DFT results

crystal  space group  system  functional  remark  calculated band gap E_g [eV]  expt.
CaFeSi2O6  C2/c, No. 15  -2.25% uniaxial strain along [001]  WC  -  0.23  -
PbCl2  P63mc  -  GW (G0W0 from PBE)  -  4.67  PbCl2 (orthorhombic, Pnma): band gap 4.86 eV (5 K, from n=1 and n=2 excitons, assumed hydrogenic, exciton series)
beta-potassium bismuth disulfide  -  -  PW91  -  1.43  band gap 1.55 eV (powder, diffuse reflectance)
Ti8C5  R-3m, No. 166  at 16 GPa  GGA-PBE  -  0.00  -
cubic perovskite caesium cadmium fluoride  -  -  HSE06  -  5.45  -
WMoS2Te2  P3m1  -  LDA  doubtful: the gap is so narrow that the bands may be crossed or inverted  0.11  -
Mg2CdZn3O6  P3m1, No. 156  -1% biaxial strain in the (11-20) plane  HSE06@PBE  -  2.88  -
strontium titanium oxide (SrTiO3)  R3m, No. 160  -  GW (G0W0 from PBE)  -  3.72  SrTiO3 (cubic perovskite): band gap 3.3 eV (stated as direct at zone centre)